Calculations on Sn4Si3C (space group P3m1, No. 156) (+2.25% equibiaxial strain in (0001)) with MACE-MPA-0 (machine-learned potential) yield an energy relative to the unstrained cell of 8.860 meV/atom and a mean in-plane stress, positive in tension of 2.495 GPa.
With PBEsol, we obtain for Zr8Co2CuNi (space group P422, No. 89) a density of states within about 0.4 eV of the Fermi level of 1.171 states/eV per atom, a shear modulus (Hill average) of 27.06 GPa, a Young's modulus (Hill average) of 75.83 GPa, an elastic constant C11 of 175.9 GPa, an elastic constant C12 of 135.1 GPa and an elastic constant C13 of 92.72 GPa.
With r²SCAN+rVV10, we obtain for La2Ni2ON3 (space group Fmmm, No. 69) a formation energy of -1.16 eV per atom.
Calculations on HfNbMo (space group Imma, No. 74) with r2SCAN yield a theoretical band gap of 0.00 eV.
Calculations on NaCd2InBr6 (space group R3, No. 146) with PBEsol yield a formation energy of -1.03 eV per atom.
Calculations on Mg3Zn2O5 (space group C2/m, No. 12) (-0.75% equibiaxial strain in (010)) with r2SCAN (remark: without LO-TO splitting) yield a highest zone-center phonon frequency of 581 cm⁻¹.
Calculations on CaHgCl2 (space group R-3m, No. 166) (applied [0001]–[11-20] shear of +3.38%) with r²SCAN+SOC yield an energy relative to the unstrained cell of 0.240 meV/atom and a shear stress of 0.069 GPa.
Calculations on MoSi2-type Ti2Zn with SCAN yield a formation energy of -0.22 eV per atom.
With SevenNet-0 (machine-learned potential), we obtain for BaMoRuAs2 (space group I-4m2) a volume of 22.2 Å³ per atom.
With PBEsol, we obtain for Li2HgSiS3Se (space group Cm, No. 8) (remark: doubtful) a hole mass (harmonic mean over directions) of 1.386 m_e.
With HSE06, we obtain for FePdNi4 (space group F-43m, No. 216) (remark: doubtful: the run may have ended in a false, metastable or unconverged electronic or spin state; without LO-TO splitting) a highest zone-center phonon frequency of 397 cm⁻¹.
Experimentally, HfO2 (P21/c) at ambient pressure has a volume of 11.53 Å³/atom (diffraction). Calculations on anatase hafnium dioxide (at 12 gigapascals) with r2SCAN yield a volume of 13.1 Å³ per atom.